DFT results

Crystal  Space group  Case  Method  Remark  Volume per atom [Å3/atom]  experimental value
Si2CGe  P3m1  -  CHGNet 0.3.0 (machine-learned potential)  doubtful: it relaxed to a cell whose proportions differ from the given one's by over 8%  14.5  -
cubic NbC  -  -  SCAN  -  11.2  volume 11.16 Å³/atom (diffraction)
Ba2ZrTiO6  Fm-3m  initially in the Fm-3m phase  AM05  -  13.6  -
ZrNb2MoN4  Cm  biaxial ε_∥ = +1%, (100) plane  r²SCAN  -  11.2  -
MnZnTiO4  Imma  +1.5% uniaxial strain along [001]  SevenNet-0 (machine-learned potential)  -  11.6  -
Sn3Si3C2Ge4  Pmm2  biaxial ε_∥ = +2%, (100) plane  r²SCAN  -  20.6  -
W3ReSe8  P-6m2  uniaxial [11-20] strain of -0.8%  PBE+D3(BJ)  -  19.6  -
Li2ErIn  Fm-3m  -  GGA-PBE  -  21.1  -
Cu3Au-type Ni3Mn  -  -  MS2  -  10.9  volume 11.60 Å³/atom (diffraction)
MgNb2O6  P21212  -  GGA-PBEsol  -  11.3  MgNb2O6 (Pbcn): volume 11.31 Å³/atom (diffraction)
InAl3As4  P2/m  at 7.5 GPa  PET-OMAD-S (machine-learned potential)  -  17.9  -
GaGe  I-4m2  -  PET-OMAD-S (machine-learned potential)  -  18.1  -
epsilon-Au3In  -  -  PET-MAD-S 1.6 (machine-learned potential)  -  18.7  volume 17.98 Å³/atom (diffraction)
Pb2BiTaO6  Amm2  -  GGA-PBEsol  -  16.6  -
hexagonal NiS  -  biaxial ε_∥ = -2.4%, (0001) plane  GGA-PBEsol  -  12.5  unstrained NiS (P63/mmc): volume 13.60 Å³/atom (diffraction)
fcc In  -  -  PET-OMAD-S (machine-learned potential)  -  25.6  In (I4/mmm): volume 25.49 Å³/atom (diffraction)
Sc2MnS4Cl2  I4/mmm  -  GGA-PBE  -  28.6  -
tetragonal WSi2  I4/mmm  biaxial ε_∥ = -2.4%, (001) plane  GGA-PBEsol  -  12.9  unstrained WSi2 (I4/mmm): volume 13.48 Å³/atom (diffraction)
pseudobrookite MgTi2O5  -  biaxial ε_∥ = +1%, (100) plane  GFN1-xTB (tight binding)  -  10.1  unstrained MgTi2O5 (Cmcm): volume 11.37 Å³/atom (diffraction)
Sr2Ca2Bi2O  Imm2  -  GGA-PBE  -  29.9  -
TiSnS4  P-3m1  pressure: 2 GPa  PET-MAD-S 1.6+D3(BJ) (machine-learned potential)  -  20.1  -
Sr2MgWO6  I4/m  -  PET-OMAD-S (machine-learned potential)  -  12.3  -
Cd4SeSTe2  Pm  biaxial ε_∥ = -1.2%, (001) plane  PET-OMat-S (machine-learned potential)  -  31.7  -
fluorite HfH2  Fm-3m  -  GGA-PBE  -  8.8  HfH2 (I4/mmm): volume 8.79 Å³/atom (diffraction)
Ge2SiN4  R3m  -  GGA-PBEsol  -  9.4  -
NiAgSi4  P4/mmm  -  GGA-PBEsol  -  15.4  -
In4GaSb5  R3m  uniaxial [11-20] strain of -0.5%  PET-OMAD-S (machine-learned potential)  -  33.3  -
cubic LaFeO3  Pm-3m  pressure: 2 GPa  SCAN  doubtful  11.6  LaFeO3 (Pnma) at ambient pressure: volume 12.11 Å³/atom (diffraction)
Ta3Zn  Pmm2  -  GGA-PBEsol  -  17.0  -
Al2PAs  R3m  -  r²SCAN  -  21.7  -
KBiTe2  R-3m  biaxial ε_∥ = +0.8%, (0001) plane  SevenNet-l3i5 (machine-learned potential)  -  38.4  -
B2 NbRu  Pm-3m  -  GGA-PBE  -  15.9  volume 16.14 Å³/atom (diffraction)